Compound & Symmetry & Method & Volume [Å^3/atom] & observed \\
\hline
Cu₅AuZn₇ & Imm2 & r²SCAN & 13.6 & - \\
NaZnMoF6 & P-31c & r2SCAN+U & 13.4 & - \\
As₂OS₂ & P1̄ & r2SCAN+rVV10 & 20.1 & - \\
Cs₃La₃PuO₈ & R3̄m & r²SCAN & 22.0 & - \\
Mn₂VCl₆ & C2/m & r2SCAN+U+rVV10 & 22.4 & - \\
ZrMnNi₆ & P4/mmm & r²SCAN & 12.1 & - \\
BaCd₂SbAs & P3m1 & r2SCAN+rVV10 & 29.7 & - \\
TaNi₂P₂ & P3̄m1 & r²SCAN & 13.4 & - \\
Fr₂CoF₆ & Fm3̄m & r2SCAN+U & 21.0 & - \\
Cu2CrCl6 & P-1 & r2SCAN+U+rVV10 & 20.5 & - \\
CaCu₃P₂ & C2/m & r²SCAN & 15.0 & - \\
Na2GeOsO6 & P1 & r²SCAN & 11.9 & - \\
CeRuIn & C2/m & r²SCAN & 22.7 & - \\
Ga₂Al & C2/m & r²SCAN & 17.1 & - \\
V₂Co₃Pt₃ & Pmmm & r²SCAN & 13.1 & - \\
Ti3PdN & Cmcm & r²SCAN & 13.7 & - \\
C₉H₁₃CuIN₉S₃ & P1̄ & r2SCAN+rVV10 & 11.6 & - \\
lead(II) phosphate & C2/c & r²SCAN & 15.2 & volume 13.94 Å³/atom (298 K, diffraction) \\
ordered Cs₀.₅K₀.₅SbO₂ & C2 & r²SCAN & 22.7 & - \\
Ba₂Au₃Sn & Pmm2 & r²SCAN & 29.5 & - \\
Rb₂Ag₂PuTe₄ & C2/m & r2SCAN+rVV10 & 33.0 & - \\
Rb₂LiCrI₆ & C2/m & r2SCAN+U+rVV10 & 37.2 & - \\
ordered Rb₁.₅Na₀.₅USe₃ & C2/m & r2SCAN+rVV10 & 31.1 & - \\
Mg₂ZrNbN₄ & P2/m & r²SCAN & 10.9 & - \\